DFT results

L10 NiPt [P4/mmm, #123]; PET-OMat-S (machine-learned potential); formation energy: -0.1 eV atom⁻¹; vs experiment: Pt0.5Ni0.5 (alloy, Fm-3m): formation enthalpy -9.264 kJ/mol, or -0.09601 eV/atom (298 K, solid solution, from solid Pt and Ni)
orthorhombic Cu3Ge; SG4; calculated bandgap: 0.0 eV
Mo4Ir2PtAg [Pmm2, #25]; SG4; density of states within about 0.4 eV of the Fermi energy: 0.593 states/eV per atom
In2SeS, two-dimensional (2D) nanosheet, two layers, turned 180°, S over Se; r2SCAN+D3(BJ); bilayer binding energy: 0.152 J/m^2
PNBrCl [Cm, #8], 2 + 2 superlattice; r2SCAN+D3(BJ); me*: 2.06 m_e
CdZn2Bi2 [P-3m1, #164]; r2SCAN-L; density of states within about 0.4 eV of the Fermi energy: 0.332 states/eV per atom
YNi2B2C [I4/mmm]; HSE; cell volume per atom: 11 Å^3/atom
Cr3Si-type V3Pt; GAM; calculated bandgap: 0.0 eV; vs experiment: band gap 0 eV (a metal, no gap)
Co6AlGa [P4/nmm, #129], 2 + 2 superlattice; MS-PBEl (remark: doubtful: the run may have ended in a false, metastable or unconverged electronic or spin state); density of states within about 0.4 eV of the Fermi energy: 0.683 states/eV per atom; spin polarization around the Fermi energy: -49.08 %; largest on-site spin moment: 1.759 μB
MgZrCo4 [F-43m]; rVV10; cell volume per atom: 14 Å^3/atom
NiPtAuZn [P4/mmm], 1 + 1 superlattice; LDA; magnetization M: 0.0 μB/atom
MnB2 [P6/mmm, #191]; BEEF-vdW (remark: not the ground state); calculated bandgap: 0.0 eV; vs experiment: band gap 0 eV (a metal, no gap)
Fe4Co2SiGe [P-4m2, #115], 1 + 1 superlattice; WC; density of states within about 0.4 eV of the Fermi energy: 0.608 states/eV per atom; spin polarization around the Fermi energy: 5.54 %; largest on-site spin moment: 2.630 μB
Cu2AlGaO4 [P2/m, #10], 1 + 1 superlattice; r²SCAN; formation energy: -1.9 eV atom⁻¹
Pd6SeS [Amm2], 1 + 1 superlattice; r2SCAN+SOC; density of states within about 0.4 eV of the Fermi energy: 0.511 states/eV per atom
TiNi2Pt2 [P2/m, #10], 1 + 1 superlattice; GGA-PBEsol; cell volume per atom: 13 Å^3/atom
Fe3CoPd2 [P2/m, #10]; PET-OMat-S (machine-learned potential); Hill shear modulus: 65.42 GPa; Hill Young's modulus EH: 172.8 GPa; Voigt-Reuss-Hill Poisson ratio ν_VRH: 0.321; longitudinal sound speed in the polycrystalline material: 5.164 km/s; S-wave velocity of the polycrystalline material: 2.654 km/s; Debye temperature from elastic wave velocities: 375.5 K
ZrS2 [Fm-3m, #225]; r²SCAN; cell volume per atom: 20 Å^3/atom
La2C2N4BrCl [P-1, #2], 2 + 2 superlattice; GGA-PBEsol (remark: doubtful); hole eff. mass (directional harmonic avg.): 4.128 m_e
CoPtNi [P-6m2, #187]; r²SCAN; density of states within about 0.4 eV of the Fermi energy: 0.975 states/eV per atom; spin polarization around the Fermi energy: -72.82 %; largest on-site spin moment: 2.221 μB
Ag2GeSTe2 [Cmc21, #36]; HSE; cell length a: 13.30 angstrom; lattice constant b: 7.443 angstrom; cell parameter along the c axis: 6.817 angstrom; D_calc: 5.668 g cm⁻³; mean nearest-neighbor separation: 2.475 angstrom; mean bond length at the Ge site for 4-fold coordination: 2.448 angstrom
Y2CuAgO4 [P-3m1, #164], 2 + 2 superlattice; r²SCAN; formation energy: -2.6 eV atom⁻¹
KNaNbCl2Br4 [C2/m, #12], 2 + 2 superlattice; GGA-PBEsol; density of states within about 0.4 eV of the Fermi energy: 0.767 states/eV per atom
MgNbFe2 [Fm-3m, #225]; GGA-PBEsol; cell volume per atom: 13 Å^3/atom